Computed values

Task: estimate the PBEsol result for tetragonal InTe (+0.8% uniaxial strain along [001]).
Answer: volume 30.6 Å³ per atom
Experiment gives unstrained InTe (Fm-3m) a volume of 29.22 Å³/atom (diffraction).

Q: What does r²SCAN give for Hf₂PdSb₃ (P-4m2, #115)?
A: The formation energy per atom is -0.53 eV per atom.

Q: What does PBEsol give for Sc2Pb (P4/nmm) (on the lattice of Sc2Sb)?
A: The calculated electronic band gap is 0.00 eV.

Q: What does PET-OMat-S (machine-learned potential) give for MnSnPb (Ima2, #46)?
A: The softest optical mode frequency at q = 0 (negative if unstable) is 69.64 cm-1.

Task: estimate the AM05 result for Au₈In₂SnPbSb₄ (Cmmm, #65).
Answer: calculated electronic band gap 0.00 eV

Task: estimate the PBEsol result for TaVP₂O₁₀ (P4mm, #99) (at 2 GPa).
Answer: threshold energy for strong absorption (10 per micrometer) 2.184 eV, reflectance (589 nm) 21.36 %, real part of the complex refractive index at 589 nm 2.641, k at 589 nm 0.421, real part of the complex refractive index at 193 nm 1.512 and k at 193 nm 1.108

Q: What does r²SCAN give for Sc₅Ag₄Sn (P4/mmm, #123) (on the lattice of Sc5Ag4Al)?
A: The bulk modulus B_0 is 98 GPa.

Task: estimate the GAM result for Co₅Ge₃ (Cmmm, #65) (+2.4% biaxial strain in the (010) plane, other dimensions held).
Answer: N(E) within ~0.2 eV of E_F 1.019 states/eV per atom, spin polarization near E_F -44.69 % and largest on-site spin moment 1.284 μB

Q: What does HSE06 give for CaLaAg₂Pb₂ (P-3m1, #164) (on the lattice of CaLaCu2Pb2)?
A: The calculated electronic band gap is 0.00 eV.

Task: estimate the PBEsol result for Sc₅Ir₄Ga (P4/mmm, #123).
Answer: formation energy per atom -0.95 eV per atom

Q: What does LDA give for HfSnPtSe6 (P3m1) (remark: doubtful: it includes the strain energy of another functional's geometry)?
A: The formation energy per atom is -0.67 eV per atom.

Q: What does MACE-MPA-0 (machine-learned potential) give for Hg4SSe3 (C2/m)?
A: The bulk modulus B_0 is 53 GPa.